compound & space group & functional & result & experiment \\
\hline
tetragonal CsNaRu$_{3}$As$_{3}$ & P4mm & DFT (PBEsol) & average volume per atom 22 Å³/atom & - \\
tetragonal ZnS$_{2}$ (zinc disulfide) & P-42$_{1}$m & DD-RSH-CAM with spin-orbit coupling & calculated E$_{g}$^dir − E$_{g}$ (DD-RSH-CAM) 0.46 eV & - \\
monoclinic TiOF$_{2}$ (titanium oxyfluoride) & C2 & HSE06 hybrid DFT & calculated energy band gap 4.2 eV & TiOF2 (cubic, Pm-3m): band gap = 2.97 eV (powder, UV-Vis diffuse reflectance) \\
SnO, doped with 10^17.65 cm⁻³ K, grown at 475 °C with anion share 1 & - & VASP (PBEsol with hybrid band edges) & log₁₀ of the hole density in cm⁻³ 17.63; acceptor ionization energy 0.0606 eV; log10(compensating charge concentration [cm^-3]) 12.3; supersaturation expressed as a chemical potential difference -0.0102 eV & - \\